First-principles data

DFT-PBEsol predicts that SnGe (tin germanide) in P$\bar{3}$m1 has an elastic constant C13 of 31.23 GPa, an elastic constant C33 of 102.7 GPa, an elastic constant C44 of 21.09 GPa, a Poisson's ratio (Hill average) of 0.313, a Vickers hardness (empirical estimate) of 3.179 GPa and a longitudinal speed of sound in a polycrystal of 3.732 km/s.
DFT-PBEsol predicts that AlB2-type TaB$_{2}$ in P6/mmm (under 3 GPa) has an elastic constant C13 of 221.1 GPa, an elastic constant C33 of 502.6 GPa, an elastic constant C44 of 236.0 GPa, a Poisson's ratio (Hill average) of 0.226, a longitudinal speed of sound in a polycrystal of 7.089 km/s and a transverse speed of sound in a polycrystal of 4.216 km/s.
DFT-PBEsol predicts that wurtzite ZnS in P6$_{3}$mc (-2% (0001) biaxial strain) has an elastic constant C13 of 54.02 GPa, an elastic constant C33 of 165.9 GPa, an elastic constant C44 of 27.42 GPa, an energy relative to the unstrained cell of 8.889 meV/atom, a mean in-plane stress, positive in tension of -3.326 GPa and a Poisson's ratio (Hill average) of 0.330. In experiments on unstrained ZnS (P63mc), the C33 is 140.8 GPa, the C44 is 28.6 GPa and the Poisson's ratio is 0.31 (single crystal). In experiments on unstrained ZnS (wurtzite (2H), P63mc), the C13 is 45 GPa (single crystal, 298 K).
DFT-r2SCAN gives RuIrPtCu intermetallic in P3m1 an elastic constant C13 of 170.9 GPa, an elastic constant C33 of 394.6 GPa, an elastic constant C44 of 60.26 GPa, a Drude plasma energy (mean over directions) of 6.322 eV, a Drude plasma energy (in the basal plane) of 7.052 eV and a Drude plasma energy (along c) of 4.524 eV.
DFT-PBEsol gives ZrCO4 in I41/amd an elastic constant C13 of 161.9 GPa, an elastic constant C33 of 588.0 GPa, an elastic constant C44 of 126.5 GPa, a Poisson's ratio (Hill average) of 0.280, a longitudinal speed of sound in a polycrystal of 8.613 km/s and a transverse speed of sound in a polycrystal of 4.762 km/s.
DFT-PBEsol predicts that Cu2MoRu in P4/mmm has an elastic constant C13 of 186.8 GPa, an elastic constant C33 of 280.3 GPa, an elastic constant C44 of 136.0 GPa, a Drude plasma energy (mean over directions) of 5.980 eV, a Drude plasma energy (in the basal plane) of 7.094 eV and a Drude plasma energy (along c) of 2.572 eV.
AM05 gives breithauptite (NiSb) in P63/mmc an elastic constant C13 of 92.78 GPa, an elastic constant C33 of 194.1 GPa, an elastic constant C44 of 74.93 GPa, a Poisson's ratio (Hill average) of 0.310, a longitudinal speed of sound in a polycrystal of 4.792 km/s and a transverse speed of sound in a polycrystal of 2.513 km/s.
DFT-r2SCAN predicts that TiWGe2 in P4mm has an elastic constant C13 of 114.1 GPa, an elastic constant C33 of 355.3 GPa, an elastic constant C44 of 74.25 GPa, a Drude plasma energy (mean over directions) of 5.268 eV, a Drude plasma energy (in the basal plane) of 6.055 eV and a Drude plasma energy (along c) of 3.154 eV.
DFT-PBEsol gives alpha-Zr an elastic constant C13 of 72.10 GPa, an elastic constant C33 of 173.2 GPa, an elastic constant C44 of 22.87 GPa, a Poisson's ratio (Hill average) of 0.354, a longitudinal speed of sound in a polycrystal of 4.585 km/s and a transverse speed of sound in a polycrystal of 2.181 km/s. When Zr (P63/mmc) is measured, the C13 is 65 GPa (hexagonal, single crystal, 298 K), the C33 is 164.8 GPa (hcp, single crystal, 298 K), the C44 is 32 GPa (single crystal, ultrasonic), the Poisson's ratio is 0.34 (alpha, hcp), the longitudinal speed of sound is 4650 m/s (hexagonal, 298 K) and the transverse speed of sound is 2.3 km/s.
DFT-PBEsol predicts that Al3SbAs2 in I-4m2 has an elastic constant C13 of 49.10 GPa, an elastic constant C33 of 94.99 GPa, an elastic constant C44 of 44.58 GPa, a Poisson's ratio (Hill average) of 0.272, a Vickers hardness (empirical estimate) of 5.275 GPa and a longitudinal speed of sound in a polycrystal of 5.340 km/s.
DFT-r2SCAN predicts that TiW2Al in P4/mmm has an elastic constant C13 of 116.6 GPa, an elastic constant C33 of 375.3 GPa, an elastic constant C44 of 79.28 GPa, a Drude plasma energy (mean over directions) of 4.928 eV, a Drude plasma energy (in the basal plane) of 3.677 eV and a Drude plasma energy (along c) of 6.769 eV.
DFT-PBEsol predicts that InScN$_{2}$ (indium scandium nitride) in R3m has an elastic constant C13 of 90.55 GPa, an elastic constant C33 of 228.2 GPa, an elastic constant C44 of 35.02 GPa, a Poisson's ratio (Hill average) of 0.354, a longitudinal speed of sound in a polycrystal of 6.201 km/s and a transverse speed of sound in a polycrystal of 2.946 km/s.
DFT-r2SCAN gives Ti$_{2}$RuAl intermetallic in P4/mmm (at the lattice parameters of Ti$_{2}$RuCu) an elastic constant C13 of 174.4 GPa, an elastic constant C33 of 240.4 GPa, an elastic constant C44 of 99.70 GPa, a Poisson's ratio (Hill average) of 0.331, a longitudinal speed of sound in a polycrystal of 6.885 km/s and a transverse speed of sound in a polycrystal of 3.457 km/s.
DFT-PBEsol predicts that Mg$_{2}$ZnO$_{3}$ (magnesium zinc oxide) in I4/mmm (+0.75% (001) biaxial strain) has an elastic constant C13 of 111.6 GPa, an elastic constant C33 of 293.2 GPa, an elastic constant C44 of 121.3 GPa, an energy relative to the unstrained cell of 0.752 meV/atom, a mean in-plane stress, positive in tension of 2.171 GPa and a Poisson's ratio (Hill average) of 0.240.
DFT-PBEsol predicts that Hf in P6/mmm has an elastic constant C13 of 49.70 GPa, an elastic constant C33 of 254.4 GPa, an elastic constant C44 of 50.84 GPa, a Drude plasma energy (mean over directions) of 4.051 eV, a Drude plasma energy (in the basal plane) of 4.175 eV and a resistivity times mean free path, ρλ (mean over directions) of 13.62 10⁻¹⁶ Ω m².
DFT-r2SCAN predicts that ScSe (scandium selenide) in P6$_{3}$/mmc (at the lattice parameters of ScTe) has an elastic constant C13 of 22.64 GPa, an elastic constant C33 of 70.47 GPa, an elastic constant C44 of 27.88 GPa, a Poisson's ratio (Hill average) of 0.159, a longitudinal speed of sound in a polycrystal of 3.862 km/s and a transverse speed of sound in a polycrystal of 2.460 km/s.
DFT-PBEsol predicts that wurtzite BeO in P6$_{3}$mc (under 12 GPa) has an elastic constant C13 of 122.0 GPa, an elastic constant C33 of 541.7 GPa, an elastic constant C44 of 143.6 GPa, a Poisson's ratio (Hill average) of 0.242, a longitudinal speed of sound in a polycrystal of 12.28 km/s and a transverse speed of sound in a polycrystal of 7.167 km/s. Experimentally, BeO (P63mc) at ambient pressure has a Poisson's ratio of 0.25 (ceramic, rough typical value). Experimentally, BeO (bromellite, P63mc) at ambient pressure has a C33 of 494 GPa (298 K) and a C44 of 153 GPa. Experimentally, BeO (hexagonal, P63mc) at ambient pressure has a C13 of 88.48 GPa (single crystal, 298 K). Experimentally, BeO (wurtzite, P63mc) at ambient pressure has a longitudinal speed of sound of 12.391 km/s (298 K, Hill average of single-crystal elastic constants, ultrasonic pulse) and a transverse speed of sound of 7.279 km/s (298 K, Hill average of single-crystal elastic constants, ultrasonic pulse).
DFT-PBEsol predicts that B11 CuTi has an elastic constant C13 of 118.0 GPa, an elastic constant C33 of 208.5 GPa, an elastic constant C44 of 95.51 GPa, a Poisson's ratio (Hill average) of 0.297, a longitudinal speed of sound in a polycrystal of 5.949 km/s and a transverse speed of sound in a polycrystal of 3.195 km/s. In experiments on CuTi (amorphous), the Poisson's ratio is 0.36 (293 K).
DFT-PBEsol gives ZnSiN$_{2}$ in P3m1 (-1% (0001) biaxial strain) an elastic constant C13 of 99.13 GPa, an elastic constant C33 of 425.1 GPa, an elastic constant C44 of 73.35 GPa, an energy relative to the unstrained cell of 3.103 meV/atom, a mean in-plane stress, positive in tension of -4.214 GPa and a Poisson's ratio (Hill average) of 0.288.
DFT-r2SCAN predicts that TiAgAl$_{2}$ intermetallic in I$\bar{4}$m2 has an elastic constant C13 of 80.66 GPa, an elastic constant C33 of 166.0 GPa, an elastic constant C44 of 53.20 GPa, a Drude plasma energy (mean over directions) of 4.846 eV, a Drude plasma energy (in the basal plane) of 4.388 eV and a Drude plasma energy (along c) of 5.651 eV.
DFT-PBEsol gives D022 NbAl3 in I4/mmm an elastic constant C13 of 50.39 GPa, an elastic constant C33 of 284.8 GPa, an elastic constant C44 of 110.2 GPa, a Poisson's ratio (Hill average) of 0.176, a longitudinal speed of sound in a polycrystal of 7.810 km/s and a transverse speed of sound in a polycrystal of 4.897 km/s.
DFT-PBEsol gives RbN$_{3}$ (rubidium nitride) in P4/mmm an elastic constant C13 of 11.21 GPa, an elastic constant C33 of 70.92 GPa, an elastic constant C44 of 0.89 GPa and a Poisson's ratio (Hill average) of 0.375.
DFT-PBE predicts that NbTaW$_{2}$ intermetallic in P4/mmm has an elastic constant C13 of 176.6 GPa, an elastic constant C33 of 366.9 GPa, an elastic constant C44 of 71.10 GPa, a Poisson's ratio (Hill average) of 0.350, a longitudinal speed of sound in a polycrystal of 4.696 km/s and a transverse speed of sound in a polycrystal of 2.255 km/s.
DFT-PBEsol predicts that hexagonal close-packed Lu has an elastic constant C13 of 23.95 GPa, an elastic constant C33 of 103.8 GPa, an elastic constant C44 of 34.06 GPa, a Poisson's ratio (Hill average) of 0.218, a longitudinal speed of sound in a polycrystal of 3.050 km/s and a transverse speed of sound in a polycrystal of 1.833 km/s. Experiment gives it a C13 of 28.1 GPa (hcp, single crystal, 147.4 K), a C33 of 83.35 GPa (hcp, single crystal, 77.2 K), a C44 of 26.79 GPa (single crystal, ultrasonic), a Poisson's ratio of 0.261 (hcp, 300 K), a longitudinal speed of sound of 2.765 km/s (293 K) and a transverse speed of sound of 1.574 km/s (293 K).
DFT-r2SCAN gives WMoC (tungsten molybdenum carbide) in P3m1 an elastic constant C13 of 227.6 GPa, an elastic constant C33 of 530.8 GPa, an elastic constant C44 of 156.7 GPa, a Drude plasma energy (mean over directions) of 6.780 eV, a Drude plasma energy (in the basal plane) of 6.221 eV and a Drude plasma energy (along c) of 7.777 eV.
DFT-PBEsol gives TaSiC2 in P-4m2 an elastic constant C13 of 149.7 GPa, an elastic constant C33 of 341.5 GPa, an elastic constant C44 of 68.12 GPa, a Drude plasma energy (mean over directions) of 4.661 eV, a Drude plasma energy (in the basal plane) of 5.055 eV and a Drude plasma energy (along c) of 3.751 eV.
DFT-r2SCAN gives IrCu intermetallic in P$\bar{6}$m2 an elastic constant C13 of 153.8 GPa, an elastic constant C33 of 384.0 GPa, an elastic constant C44 of 59.57 GPa, a Drude plasma energy (mean over directions) of 6.121 eV, a Drude plasma energy (in the basal plane) of 6.867 eV and a Drude plasma energy (along c) of 4.254 eV.
DFT-PBEsol gives TiMo$_{3}$ intermetallic in P4/mmm an elastic constant C13 of 147.4 GPa, an elastic constant C33 of 368.9 GPa, an elastic constant C44 of 76.25 GPa, a Drude plasma energy (mean over directions) of 7.418 eV, a Drude plasma energy (in the basal plane) of 7.618 eV and a Drude plasma energy (along c) of 7.000 eV.
DFT-r2SCAN predicts that CsBi intermetallic in P4/mmm has an elastic constant C13 of 10.77 GPa, an elastic constant C33 of 61.76 GPa, an elastic constant C44 of 18.97 GPa, a Poisson's ratio (Hill average) of 0.172, a longitudinal speed of sound in a polycrystal of 2.603 km/s and a transverse speed of sound in a polycrystal of 1.638 km/s.
DFT-PBEsol gives RuTaAl$_{2}$ intermetallic in I4/mmm an elastic constant C13 of 157.0 GPa, an elastic constant C33 of 206.7 GPa, an elastic constant C44 of 80.31 GPa, a Drude plasma energy (mean over directions) of 5.918 eV, a Drude plasma energy (in the basal plane) of 5.812 eV and a Drude plasma energy (along c) of 6.125 eV.
DFT-PBEsol predicts that Tl in P63/mmc has an elastic constant C13 of 29.66 GPa, an elastic constant C33 of 64.76 GPa, an elastic constant C44 of 9.93 GPa and a Poisson's ratio (Hill average) of 0.416. When Tl (P63/mmc) is measured, the C13 is 29 GPa (hexagonal, single crystal, 298 K, adiabatic), the C33 is 54.9 GPa (hexagonal, single crystal, 298 K), the C44 is 7.2 GPa (hexagonal, single crystal, 298 K) and the Poisson's ratio is 0.45 (α-Tl, hcp).
DFT-PBEsol gives hexagonal La$_{2}$O$_{2}$S (under 4 GPa) an elastic constant C13 of 88.47 GPa, an elastic constant C33 of 183.6 GPa, an elastic constant C44 of 72.43 GPa, a Poisson's ratio (Hill average) of 0.303, a longitudinal speed of sound in a polycrystal of 5.741 km/s and a transverse speed of sound in a polycrystal of 3.053 km/s.